DFT results

crystal & space group & system & functional & remark & result & observed \\
\hline
RhB & P63/mmc & - & r²SCAN & - & lowest optical-branch frequency at the BZ center (negative for an imaginary mode) 209.3 cm-1 & - \\
Bi2SnO5 & Cmc21 & - & PET-OMat-S (machine-learned potential) & - & lowest optical-branch frequency at the BZ center (negative for an imaginary mode) 60.65 cm-1 & - \\
KBa2SbO5 & Immm & - & r²SCAN & - & lowest optical-branch frequency at the BZ center (negative for an imaginary mode) 48.21 cm-1; direction-averaged optical dielectric constant 3.545; polarization-averaged long-wavelength refractive index 1.883 & - \\
Zn2Y2Cu2As3P & Cm & (001) biaxial strain, ε = -2% & PBEsol & - & lowest optical-branch frequency at the BZ center (negative for an imaginary mode) 66.85 cm-1 & - \\
Pb2SnSTe2 & P3m1 & (0001) biaxial strain, ε = +1.6% & r²SCAN & - & lowest optical-branch frequency at the BZ center (negative for an imaginary mode) -43.47 cm-1 & - \\
ZrS2 & R-3m & under 2 GPa pressure & r2SCAN+D3(BJ) & - & lowest optical-branch frequency at the BZ center (negative for an imaginary mode) 168.3 cm-1 & - \\
PbSnAs2 & I-42d & - & PBEsol & - & lowest optical-branch frequency at the BZ center (negative for an imaginary mode) 30.77 cm-1 & - \\
CsNa2LaCl6 & R3 & - & PBEsol & - & lowest optical-branch frequency at the BZ center (negative for an imaginary mode) 41.19 cm-1; direction-averaged optical dielectric constant 2.725; polarization-averaged long-wavelength refractive index 1.651; refractive index difference ne − no -0.013 & - \\
Na3Sr3P2Sb & P-62m & - & r²SCAN & - & lowest optical-branch frequency at the BZ center (negative for an imaginary mode) 76.11 cm-1; direction-averaged optical dielectric constant 7.193; polarization-averaged long-wavelength refractive index 2.682 & - \\
Pb3O4 & Pbam & (100) biaxial strain, ε = -1.5% & r²SCAN & - & lowest optical-branch frequency at the BZ center (negative for an imaginary mode) 31.46 cm-1; direction-averaged optical dielectric constant 5.947; polarization-averaged long-wavelength refractive index 2.439 & unstrained Pb3O4 (minium): refractive index 2.42 (at 589 nm, single listed value) \\
HfTi2SnC4 & P3m1 & - & PET-OMat-S (machine-learned potential) & - & lowest optical-branch frequency at the BZ center (negative for an imaginary mode) 71.01 cm-1; directionally averaged lattice thermal conductivity κL at 300 K 33.13 W m-1 K-1; lattice thermal conductivity perpendicular to the c axis at 300 K 42.99 W m-1 K-1; lattice contribution to the c-axis thermal conductivity at 300 K 13.42 W m-1 K-1; Tr(κL)/3 at 300 K with zero isotopic mass variance 35.86 W m-1 K-1 & - \\
La3Ga2 & I4/mmm & (001) biaxial strain, ε = +1.5% & PBEsol & - & lowest optical-branch frequency at the BZ center (negative for an imaginary mode) 42.78 cm-1 & - \\
LaYMn2Co2Sb4 & C222 & - & PBEsol & - & lowest optical-branch frequency at the BZ center (negative for an imaginary mode) -40.59 cm-1 & - \\
Bi2O2Se & I4/mmm & -3% biaxial strain in the (110) plane & PBEsol & - & lowest optical-branch frequency at the BZ center (negative for an imaginary mode) 58.89 cm-1; directionally averaged lattice thermal conductivity κL at 300 K 4.392 W m-1 K-1; lattice thermal conductivity perpendicular to the c axis at 300 K 5.387 W m-1 K-1; lattice contribution to the c-axis thermal conductivity at 300 K 2.402 W m-1 K-1; Tr(κL)/3 at 300 K with zero isotopic mass variance 4.453 W m-1 K-1 & unstrained Bi2O2Se (I4/mmm): thermal conductivity 1 W/(m K) (polycrystal, 295 K, measured total); unstrained Bi2O2Se (I4/mmm): thermal conductivity 1.74 W/(m K) (single crystal, in the basal plane, 300 K, frequency-domain thermoreflectance), thermal conductivity 0.92 W/(m K) (single crystal, along c, 300 K, frequency-domain thermoreflectance) \\
Zr4CN3 & Amm2 & - & SevenNet-l3i5 (machine-learned potential) & - & lowest optical-branch frequency at the BZ center (negative for an imaginary mode) 69.63 cm-1 & - \\
Ba2Pt2Zn & R-3m & using the Ba2Rh2Zn cell parameters & SevenNet-0 (machine-learned potential) & doubtful: it relaxed to a cell whose proportions differ from the given one's by over 8% & lowest optical-branch frequency at the BZ center (negative for an imaginary mode) 46.15 cm-1 & - \\
ZrCuGe & P4/nmm & - & SevenNet-l3i5 (machine-learned potential) & - & lowest optical-branch frequency at the BZ center (negative for an imaginary mode) 88.28 cm-1 & - \\
Ni2InF8 & C2/m & using the Pd2InF8 cell parameters & r2SCAN+rVV10 & - & lowest optical-branch frequency at the BZ center (negative for an imaginary mode) 84.12 cm-1 & - \\
ZrZnAl2 & P4/mmm & - & PBEsol & - & lowest optical-branch frequency at the BZ center (negative for an imaginary mode) 137.1 cm-1 & - \\
Be2Pb2P3Sb & C2 & using the Be2Sn2P3Sb cell parameters & PBEsol & - & lowest optical-branch frequency at the BZ center (negative for an imaginary mode) 54.29 cm-1 & - \\
CaYTiPt2 & I-4m2 & - & HSE06 & - & lowest optical-branch frequency at the BZ center (negative for an imaginary mode) 72.56 cm-1 & - \\
Al5NAs4 & Imm2 & - & r²SCAN & - & lowest optical-branch frequency at the BZ center (negative for an imaginary mode) 80.22 cm-1 & - \\
HfSnS2Te2 & P3m1 & uniaxial [11-20] strain of +2% & rVV10 & - & lowest optical-branch frequency at the BZ center (negative for an imaginary mode) 13.12 cm-1 & - \\
Ag2Ir5 & I4/mmm & - & PET-MAD-S 1.6 (machine-learned potential) & - & lowest optical-branch frequency at the BZ center (negative for an imaginary mode) 57.70 cm-1 & - \\